Calculated properties

Compound, Symmetry, Case, expt., Method, Remark, Result
W3VS7Se, P3m1, +1.2% biaxial strain in the (0001) plane, -, DFT-LDA, -, calculated band gap 0.00 eV
Rb₃Sr, #221, -, -, GGA-PBEsol, -, bulk modulus K 4 GPa
antifluorite lithia, -, -1% biaxial strain in the (111) plane, -, HSE06@PBE, -, calculated Eg (direct) 7.265 eV
LiZnPO4, I-4, -, -, HSE06@PBE, -, calculated band gap 6.18 eV
brownmillerite Sr2In2O5, Ima2, -1% uniaxial strain along [001], "Sr2In2O5 (Ima2): a = 15.84, b = 6.049, c = 5.81 Å (diffraction, on the paper's own axes)", GGA-PBE, -, lattice parameter a 16.02 Å; length of lattice vector b 6.147 Å; unit cell dimension c 5.851 Å; density 5.591 g/cm3; mean nearest-neighbour distance 2.182 Å; shortest O–neighbor distance in the first coordination shell 2.046 Å
BaCa₂PbO, #123, -0.5% biaxial strain in the (100) plane, -, GGA-PBE, -, total energy per atom referenced to zero strain 0.379 meV/atom; average in-plane stress (tensile positive) -0.359 GPa
CsAsTe2, P4/mbm, -, -, r²SCAN, -, formation energy per atom -0.34 eV/atom
NbPtSe₄, #12, -, -, r²SCAN, -, DOS within ~0.2 eV of EF 0.595 states/eV per atom
ZrMoC2, P4/mmm, -, -, PET-MAD-S 1.6 (machine-learned potential), -, Hill shear modulus 124.8 GPa; VRH-averaged elastic modulus E 321.4 GPa; elastic stiffness coefficient c11 387.8 GPa; elastic stiffness coefficient c12 257.7 GPa; elastic stiffness coefficient c13 109.7 GPa; elastic stiffness coefficient c33 542.7 GPa
Co₂AlCu, #187, on the lattice of Co2NiCu, -, DFT-LDA, -, calculated band gap 0.00 eV
S, Pmma, -, "S (orthorhombic, Fddd): bulk modulus = 7.61 GPa", GGA-PBE, -, bulk modulus K 19 GPa
ScN (scandium mononitride), #194, +3.38% shear strain between [0001] and [1-100], -, DFT-LDA, doubtful: the gap is so narrow that the bands may be inverted, harmonic mean of the directional hole effective masses 0.327 m0
Hf₃SiO₈, #25, -, -, GGA-PBEsol, -, mean atomic volume 10.6 Å^3/atom
Tl₂Ga₂SbBi₃, #6, -1.2% biaxial strain in the (001) plane, -, GGA-PBEsol, -, lattice parameter a 4.387 Å; length of lattice vector b 4.379 Å; unit cell dimension c 11.51 Å; density 9.786 g/cm3; mean nearest-neighbour distance 2.967 Å; shortest Ga–neighbor distance in the first coordination shell 2.799 Å
CaCdBe₆S₈, #111, -, -, r²SCAN, -, mean atomic volume 17.6 Å^3/atom
ZnCdGaAl₃O₈, #160, +0.75% biaxial strain in the (0001) plane, -, GGA-PBEsol, doubtful, harmonic mean of the directional hole effective masses 1.657 m0
Sn₂Zn₂SSe₃, #6, at 2 GPa, -, PBE0@PBE, -, calculated Eg (direct) 2.248 eV
WMoS₄, #12, at 6 GPa, -, GFN1-xTB (tight binding), -, mean atomic volume 16.0 Å^3/atom
Hf₂V₂CN₃, #12, +3% biaxial strain in the (100) plane, -, GGA-PBEsol, -, mean atomic volume 10.6 Å^3/atom
Ta₂NbPO₁₀, #25, on the lattice of Ta2NbVO10, -, PBE0, -, calculated Eg (direct) 2.895 eV
CaPbHf2O6, P4/mmm, -, -, SevenNet-l3i5 (machine-learned potential), -, elastic stiffness coefficient c44 61.21 GPa; νH 0.286; longitudinal sound speed in the polycrystalline material 5.799 km s⁻¹; S-wave velocity of the polycrystalline material 3.175 km s⁻¹; θD from elastic constants 436.4 K
ZnSiS3, Cc, -, -, GGA-PBE, doubtful, harmonic mean of the directional hole effective masses 1.440 m0
SnSi₇, #6, -, -, GGA-PBE, -, mean atomic volume 22.1 Å^3/atom
Hf₃NbO₈, #121, -0.5% uniaxial strain along [001], -, GGA-PBE, -, calculated band gap 0.00 eV